Compound	Symmetry	Case	Theory	Remark	Computed VBM–CBM gap [eV]	observed
V₄P₃S	P6₃/mmc	-	hybrid DFT (HSE06)	-	0.00	-
alpha-Li₂O	-	-	hybrid DFT (HSE06)	-	6.65	band gap 8.0 eV
Bi2Sc3SbO12	P2/c	-	hybrid DFT (HSE06)	-	2.93	-
chalcopyrite CdSiAs2	I-42d	-	HSE06 with spin-orbit coupling	-	1.38	band gap 1.6 eV
BaSb₂Te₄	Pnma	-	hybrid DFT (HSE06)	-	0.81	-
CdZn₄Te₅	R3m	-	hybrid DFT (HSE06)	-	1.90	-
CuAsSe2	Cmc21	-	r²SCAN+rVV10	-	0.00	-
Sm6MoO12	R-3	-	hybrid DFT (HSE06)	4f levels left out	3.47	-
CaGa₂O₄	Pna2₁	-	G0W0 with spin-orbit coupling	-	5.71	-
CuTaSe2	Pnnm	-	hybrid DFT (HSE06)	-	0.26	-
NiPd₃S₄	P4₂/m	-	DFT (r2SCAN)	-	0.26	-
CsNbTeO₆	P312	-	DFT (r2SCAN)	-	2.49	-
Sc₃Sn₄N₂	P3̄m1	ISPIN = 1	r²SCAN+rVV10	-	0.00	-
Zn₅In₄As₄Te₅	Imm2	-	G0W0 with spin-orbit coupling	-	1.06	-
TlTe₂	Pnnm	-	r²SCAN+rVV10	-	0.00	-
Y₂Zn₃	Cmcm	-	DFT (r2SCAN)	-	0.00	-
MgGa2Si(BO3)4	R-3	-	hybrid DFT (HSE06)	-	5.88	-
PbPa₂O₆	P3̄1m	-	r²SCANh	-	3.79	-
FeSiN₂	Pna2₁	-	DFT (r2SCAN)	-	0.83	-
Nb₇Ir₂₂Zn₇	C2/m	-	DFT (r2SCAN)	-	0.00	-
Zn₂GaSbN₄	Pna2₁	-	DD-r²SCANH with spin-orbit coupling	-	2.12	-
LuScO3	P63cm	-	r²SCAN0	-	5.80	-
CuBe₂AlTe₃Se	P1	-	hybrid DFT (HSE06)	-	2.30	-
NiWO₄	P2/c	-	r²SCAN+rVV10	-	2.15	band gap 2.97 eV (wolframite)
Li₃Ag₂AuGa₄Al₂O₁₂	C2/m	-	an optimally tuned hybrid with spin-orbit coupling	-	3.13	-
Bi2Cd3OF10	Pm	-	DD-r²SCANH with spin-orbit coupling	-	4.85	-
CaO₃	Aea2	-	DFT (r2SCAN)	-	3.01	-
Al5O6(AsO4)	P2/m	-	DFT (r2SCAN)	-	4.09	-
Cd₃₀SnSe₁₆S₁₆	Cm	-	hybrid DFT (HSE06)	-	1.42	-
LuInO3	P63cm	-	hybrid DFT (HSE06)	-	3.34	-
Bi2CuO4	P4/ncc	-	hybrid DFT (HSE06)	-	3.15	band gap 1.48 eV
Mg₂As₂O₇	P2₁/c	-	an optimally tuned hybrid with spin-orbit coupling	-	7.00	-